Simulation summary

TlRhSn2S6 in Cmcm, No. 63 was studied in HSE06, where its calculated Eg^dir equals 1.97 eV.
In the lab, Sm2O3 (C2/m) shows a density of 7.68 g/cm³ (monoclinic). Within r2SCAN, samarium oxide in C2/m, No. 12 is found to have a crystallographic density Dx of 7.72 g cm⁻³ and a signed distance to the hull of all other phases (positive above) of 14 meV/atom.
RbAg2BaTe4 in I4mm, No. 107 was studied in r2SCAN, where its net magnetization equals 0.00 Bohr magnetons per atom.
Nb4Co8Ga3Si in Pm-3m, No. 221 was studied in r2SCAN, where its volume equals 12.9 Å3/atom.
When Mn2SnS4 (Cmmm) is measured, the Néel temperature is 152 K (by magnetic measurements). Within r²SCAN fit to orders, Monte Carlo, Mn2SnS4 in Cmmm, No. 65 (transition: Néel) is found to have a Néel temperature from energy mapping of 212 K.
KFeMoF6 in Cm, No. 8 was studied in r²SCAN+U, where its net magnetization equals 0.00 Bohr magnetons per atom.
Within r²SCAN+rVV10, Y2RuTe2 in I-42d, No. 122 is found to have an incompressibility of 83 GPa.
KCo2SeS in I4mm, No. 107 was studied in r2SCAN (remark: the magnetic order is undecided), where its largest local moment equals 2.20 μB, its net magnetization equals 0.00 T, its absolute value of the spin polarization at EF equals 0.0 % and its energy by which FM order is favored over the best competing order equals -1 meV per magnetic atom.
KCrCl3 in Pbam, No. 55 was studied in r²SCAN+U, where its calculated Eg^dir equals 1.00 eV.
vanadyl phosphate in P4/nmm, No. 129 was studied in r²SCAN+U, where its calculated Eg^dir equals 2.08 eV.
Within r²SCAN+rVV10, Ba2SrCl6 in P-3m1, No. 164 is found to have a net magnetization of 0.00 Bohr magnetons per atom.
Experiment gives CsAg3Se2 (C2/m) a volume of 26.02 Å³/atom (diffraction). CsAg3Se2 in P-3m1, No. 164 was studied in PBE, where its volume equals 36.1 Å3/atom.